Simulation summary

ordered Cd0.5Zn0.5S (P3m1)
functional: PBE
theoretical density: 4.355 g/cm^3
average distance from each atom to its closest neighbor: 2.412 Å
cell length a: 4.008 Å
c-axis length: 6.630 Å
⟨dNN⟩ (Cd site, 4-fold coordination): 2.531 Å

InP (indium phosphide) (R-3m)
functional: PBE
calculated smallest direct gap: 0.435 eV
experiment: InP (F-43m): band gap 1.34 eV (298 K)

Al1 Ga1 In2 Se6 (R3)
functional: SevenNet-0 (machine-learned potential)
mean atomic volume: 24.2 Å^3/atom

Ba1 O6 Pb1 Sn2 (P4/mmm), +2.4% shear, axes [110] and [001]
functional: PET-OMAD-S (machine-learned potential)
E(ε) − E(0): 2.011 meV atom⁻¹
shear component of the stress tensor: 1.939 GPa

Co3 Ni1 Si8 (Cmmm)
functional: GFN1-xTB (tight binding)
mean atomic volume: 13.9 Å^3/atom

Al1 Ga2 Lu1 O6 (R3), uniaxial strain ε = -2% along [0001]
functional: r2SCAN
hole effective mass (harmonic mean over directions): 2.127 m_0

Ti3Al (P63/mmc), -0.75% biaxial strain in the (0001) plane
functional: MACE-MPA-0 (machine-learned potential)
wavenumber of the lowest-lying optical phonon at the Brillouin zone centre (negative if imaginary): 126.5 cm-1

LaLuAl2O6 (R32), +2% biaxial strain in the (0001) plane
functional: PBE
hole effective mass (harmonic mean over directions): 0.919 m_0
half-trace of the in-plane stress tensor (compression negative): 8.498 GPa

Bi2 Mg1 Pb1 (P4/mmm), +1.2% equibiaxial strain in (001)
functional: PBEsol
electronic density of states near the Fermi level (within about 0.2 eV): 0.497 states/eV per atom
mean Fermi velocity ⟨vF⟩: 9.051 10⁵ m/s
half-trace of the in-plane stress tensor (compression negative): 0.746 GPa

Ag2Mg2CO (R3m)
functional: PBEsol
formation enthalpy: -0.03 eV per atom

Re3 S6 Se2 Sn1 (Pm)
functional: optB88-vdW
mean atomic volume: 20.3 Å^3/atom

GeSi4C5 (Cm), +3% uniaxial strain along [010]
functional: HSE06@PBE
calculated smallest direct gap: 2.866 eV

PdNiSi2 (Pmn21)
functional: PBE
electronic density of states near the Fermi level (within about 0.2 eV): 0.292 states/eV per atom

CsKMgSe2 (P-4m2), on the lattice of CsKMgTe2
functional: PBEsol
calculated bandgap energy: 0.93 eV

Cd1 Pb3 Se4 (C2/m), +1.5% equibiaxial strain in (100)
functional: PBEsol
remark: doubtful
hole effective mass (harmonic mean over directions): 0.226 m_0

Sc2Te3 (scandium(III) telluride) (C2/c), +3% biaxial strain in (001), no Poisson relaxation
functional: PBEsol
average distance from each atom to its closest neighbor: 2.938 Å
minimum first-shell coordination distance d_min of Sc: 2.934 Å
d_max from Sc to its first coordination shell: 3.062 Å

C1 Hf1 N1 Ti1 (P4/mmm), fixed HfZrCN cell
functional: PBEsol
remark: without LO-TO splitting
top zone-centre optical mode: 564 cm-1

Ba1 Bi1 Na1 O6 Ti1 (F-43m)
functional: TPSS
remark: doubtful
hole effective mass (harmonic mean over directions): 1.289 m_0

TiSiO4 (Cmmm)
functional: revTPSS
remark: doubtful: it includes the strain energy of another functional's geometry
formation enthalpy: -2.82 eV per atom

C1 Cr1 Ta1 W1 (P-6m2)
functional: MACE-MPA-0 (machine-learned potential)
polycrystalline transverse sound velocity: 2.467 km s⁻¹
θD from elastic constants: 347.0 K

B2 NiMn (Pm-3m)
functional: PET-OMat-S (machine-learned potential)
mean atomic volume: 12.4 Å^3/atom
experiment: volume 13.23 Å³/atom (diffraction)

ZnSe (zinc selenide), -0.75% equibiaxial strain in (110)
functional: PET-OMAD-S (machine-learned potential)
mean atomic volume: 22.2 Å^3/atom
experiment: unstrained ZnSe (F-43m): volume 22.76 Å³/atom (diffraction)

Al1 As2 Sc1 (P4/mmm)
functional: r2SCAN
mean Fermi velocity ⟨vF⟩: 6.573 10⁵ m/s

SnO (Cmc21), at 0.5 GPa
functional: PBE+D3(BJ)
cell length a: 4.589 Å
b: 5.093 Å
c-axis length: 11.77 Å
theoretical density: 6.503 g/cm^3
average distance from each atom to its closest neighbor: 2.167 Å
minimum first-shell coordination distance d_min of Sn: 2.167 Å
experiment: SnO (Cmc21): a = 5, b = 5.72, c = 11.12 Å (diffraction, on the paper's own axes); SnO (tetragonal, P4/nmm) at ambient pressure: density 6.446 g/cm³ (273 K)

B4 Co6 Li1 (P-6m2)
functional: WC
remark: doubtful: it includes the strain energy of another functional's geometry
formation enthalpy: -0.21 eV per atom

Nb1 S2 Se2 W1, nanosheet
functional: PBE
remark: doubtful
workfunction: 5.78 eV

Mo1 S2 Se2 Ta1 (P3m1), -1.5% equibiaxial strain in (0001)
functional: PBE+D3(BJ)
cell length a: 3.241 Å
c-axis length: 12.41 Å
theoretical density: 7.340 g/cm^3
average distance from each atom to its closest neighbor: 2.466 Å
minimum first-shell coordination distance d_min of Ta: 2.438 Å
d_max from Ta to its first coordination shell: 2.575 Å

1T-hafnium disulfide (P-3m1)
functional: PBE+D3(BJ)
theoretical density: 6.244 g/cm^3
average distance from each atom to its closest neighbor: 2.536 Å
cell length a: 3.598 Å
c-axis length: 5.756 Å
⟨dNN⟩ (Hf site, 6-fold coordination): 2.536 Å
experiment: density 6.03 g/cm³ (hexagonal, theoretical density), a = 3.64 Å (hexagonal)

Ge4 Ti1 V1 (F222), uniaxial strain ε = +1.6% along [100]
functional: PET-MAD-S 1.6 (machine-learned potential)
mean atomic volume: 15.2 Å^3/atom

Ag2 Ba1 Pb1 (R-3m), uniaxial strain ε = -3% along [0001]
functional: PET-OMat-S (machine-learned potential)
E(ε) − E(0): 1.647 meV atom⁻¹
stress along the uniaxial loading direction (positive for tension): -0.566 GPa

ordered Ga0.125Al0.875As (P-4m2)
functional: PET-OMat-S+D3(BJ) (machine-learned potential)
mean atomic volume: 22.8 Å^3/atom

FePdB2 (Pmc21)
functional: SevenNet-l3i5 (machine-learned potential)
remark: doubtful: it relaxed to a cell whose proportions differ from the given one's by over 8%
wavenumber of the lowest-lying optical phonon at the Brillouin zone centre (negative if imaginary): 51.00 cm-1